Simulation summary

PbMg4S3Se2 in #107 was studied in DFT (PBEsol), where its effective mass of electrons equals 0.38 m0.
ReCl6 in #162 ((0001) in-plane biaxial strain of +1%) was studied in r²SCAN+rVV10, where its near-Fermi-level density of states (DOS, window half-width ≈ 0.2 eV) equals 0.498 states/eV per atom, its spin polarisation in the vicinity of the Fermi level equals 99.81 %, its largest on-site spin moment equals 0.932 μ_B, its elastic strain energy equals 0.310 meV/atom and its mean in-plane stress (negative in compression) equals 0.432 GPa.
Within N12-SX, In2TiF6 in #164 (uniaxial [1-100] strain of +1.6%) is found to have a calculated E_gap of 3.9 eV.
Within PET-OMat-S (machine-learned potential), pyrochlore In2Si2O7 is found to have an average volume per atom of 10 Å^3/atom. When In2Si2O7 (C2/m) is measured, the volume is 11.89 Å³/atom (300 K, diffraction).
Yb4As2O in #139 was studied in r²SCAN+D4 (remark: 4f levels left out), where its calculated minimum direct band gap equals 1.492 eV.
Within PET-OMAD-S (machine-learned potential), Al7Sb5As2 in #160 ((0001) in-plane biaxial strain of +2%) is found to have an elastic strain energy of 7.648 meV/atom and a mean in-plane stress (negative in compression) of 2.187 GPa.
Within WC, PbHgZn2Se4 in P3m1 is found to have a calculated minimum direct band gap of 0.758 eV.
RuSbP in #31 was studied in DFT-LDA (remark: doubtful: the gap is so narrow that the bands may be crossed or inverted), where its calculated E_gap equals 0.1 eV.
Within DFT (PBEsol), Hf2Zr4FeSn2 in #38 is found to have a Debye characteristic temperature from elastic data of 297.4 K.
Within DFT (PBEsol), GeSb2Se2Te2 in #166 is found to have an average volume per atom of 26 Å^3/atom.
Within HLE16, RbHg2ScTe4 in I222 is found to have a harmonic average of the effective mass of holes over crystal directions of 2.567 m0.
Within HSE06 hybrid DFT, D019 Ti3Al ((10-10) in-plane biaxial strain of +1.2%) is found to have an average volume per atom of 17 Å^3/atom. Experimentally, unstrained Ti3Al (P63/mmc) has a volume of 16.72 Å³/atom (300 K, diffraction).
Within r2SCAN meta-GGA, Ru4PdGa5 in #123 is found to have an average volume per atom of 14 Å^3/atom.
Cd3Hg2Zn3S8 in #156 was studied in PET-MAD-S 1.6+D3(BJ) (machine-learned potential), where its ΔHf equals -0.8 eV atom⁻¹.
Within MACE-MPA-0 (machine-learned potential), NbW2Mo8 in #12 is found to have an average volume per atom of 16 Å^3/atom.
RbSbV2O6 in I-42m (at 3 GPa) was studied in WC, where its near-Fermi-level density of states (DOS, window half-width ≈ 0.2 eV) equals 0.394 states/eV per atom, its spin polarisation in the vicinity of the Fermi level equals 73.94 % and its largest on-site spin moment equals 0.975 μ_B.
Within HSE06 hybrid DFT, RbMg3CdP3 in Pmm2 (remark: doubtful: it includes the strain energy of another functional's geometry) is found to have a ΔHf of -0.6 eV atom⁻¹.
N in #194 (pressure: 1 GPa) was studied in HSE06+D3, where its average volume per atom equals 19 Å^3/atom.
Within r2SCAN meta-GGA, Hg4Zn4SeSTe6 in P1 (+3.6% biaxial strain in the (001) plane, other dimensions held) (remark: doubtful: the gap is so narrow that the bands may be crossed or inverted) is found to have a calculated minimum direct band gap of 0.035 eV.
WMo5 in #164 was studied in HSE12s (remark: doubtful: the k-mesh, or the interpolation on it, may be too coarse), where its near-Fermi-level density of states (DOS, window half-width ≈ 0.2 eV) equals 0.350 states/eV per atom.
Ca2Ir4InGe3 in P-4m2 was studied in DFT (PBEsol), where its average volume per atom equals 18 Å^3/atom.
Within LAK, cubic perovskite SrNbO3 in Pm-3m (at 10 GPa) is found to have a near-Fermi-level density of states (DOS, window half-width ≈ 0.2 eV) of 0.230 states/eV per atom.
Within r²SCAN+D3(BJ), W2MoS2Se2Te2 in #156 ((0001) in-plane biaxial strain of +3%) is found to have an average volume per atom of 23 Å^3/atom.
Within HSEsol, Hf3SnO2 in #12 is found to have a calculated E_gap of 0.0 eV.
Within LAK, Rb2AuNiF6 in Fm-3m (remark: doubtful: it includes the strain energy of another functional's geometry) is found to have a ΔHf of -2.4 eV atom⁻¹.
Within r2SCAN meta-GGA, Ni5Li2Sn in #139 is found to have a calculated E_gap of 0.0 eV.
Within DFT (PBEsol), SmOF in P4/nmm is found to have a ΔHf of -3.5 eV atom⁻¹.
Within r²SCAN+D3(BJ), Ta2SnS2Se4 in #156 is found to have a ΔHf of -0.7 eV atom⁻¹.
BaAlCuTe2Se in #36 was studied in r2SCAN meta-GGA, where its effective mass of electrons equals 0.30 m0.
Within PET-OMat-S (machine-learned potential), Ni2ZnSn4 in R-3m is found to have a lowest Γ-point phonon frequency excluding acoustic modes (imaginary reported as negative) of 61.78 cm⁻¹.
Within DFT (PBEsol), cubic double perovskite Sr2WCdO6 is found to have a calculated E_gap of 2.9 eV.
Within TM, CaNiSi2 in #63 is found to have a ΔHf of -0.6 eV atom⁻¹.